[phonons alone in r2SCAN, at 300 K] B2V3 (space group P4/mbm): mean free path of electrons at 300 K in r2SCAN, with any correction for spin-orbit coupling = 15.5 nm, phonon-limited resistivity at 300 K in r2SCAN, with any correction for spin-orbit coupling = 9.70 μΩ cm
[r2SCAN with independent particles and r2SCAN0's gap, where absorption reaches 1 per μm] Sr2AlTaO6 (space group P4/mmm), gap: own, wavelength: 589, thickness: 500 (remark: by direct transitions alone, 2.31 eV above the indirect gap): photon energy at which absorption reaches 1 per μm = 5.88 eV
[rev-vdW-DF2] SeTa3 (space group P4/nmm): energy of formation = -0.3 eV/atom
[r2SCAN+rVV10] Ag2ZnGeS4 (space group I-42m): volume = 21 Å³/atom
[AMSET (on r2SCAN's bands)] wurtz-stannite AgCd2GaS4: mobility of electrons in the photodiode = 248.7 cm²/(V s), mobility of holes in the photodiode = 15.7 cm²/(V s)
[hybrid DFT (HSE06)] As2Ga2O7Sr (space group R32) (remark: without LO-TO splitting): top optical phonon = 958 cm-1
[DFT (r2SCAN)] Au3Ga8Tb3(112) (space group Immm): surface energy = 1.0 J/m2
[TASK] fluorosulfuryl azide (N3SO2F) (space group Cc): computed excess of the least direct gap over the band gap in TASK = 0.05 eV
[DFT (r2SCAN)] Ca2Ni2Rh (space group Immm): resistivity at 300 K of a square wire 8 nm wide in r2SCAN, with any correction for spin-orbit coupling = 19.8 μΩ cm, Drude lifetime of the electrons at 300 K = 29.0 fs, phonon-limited resistivity at 77 K by Ziman's formula in r2SCAN, with any correction for spin-orbit coupling = 2.20 μΩ cm, plasma energy in r2SCAN = 3.48 eV, rise of the phonon-limited resistivity with temperature at 300 K in r2SCAN, with any correction for spin-orbit coupling = 0.361 % per K, ratio of the highest to the lowest resistivity by direction in r2SCAN, with any correction for spin-orbit coupling = 5.00
[DFT (r2SCAN)] BaMg2 (space group P63/mmc): volume = 34 Å³/atom; vs measured: volume = 34.16 Å³/atom (diffraction)
[DFT (r2SCAN)] N4ScTi3 (space group Cmmm): shear modulus = 194 GPa, Young's modulus = 471 GPa
[DFT (r2SCAN)] MoCr3 (space group Cmcm): energy of formation = 0.1 eV/atom
[DD-r2SCANH with spin-orbit coupling] NbO5Sb (space group C2/c): excess of the least direct gap over the band gap by DD-r2SCANH = 0.37 eV
[DFT (r2SCAN)] Mg5NiPt6 (space group Immm) (remark: the magnetic order is undecided): net moment = 0.0 μB/atom
[DFT (r2SCAN)] AgCdGaTe3 (space group Cm): density = 5.78 g/cm³, energy above competing phases = 21 meV/atom, cohesive energy = 2.66 eV/atom
[HSE06+D3] BaBi2O4 (space group C2/m): energy of formation = -1.7 eV/atom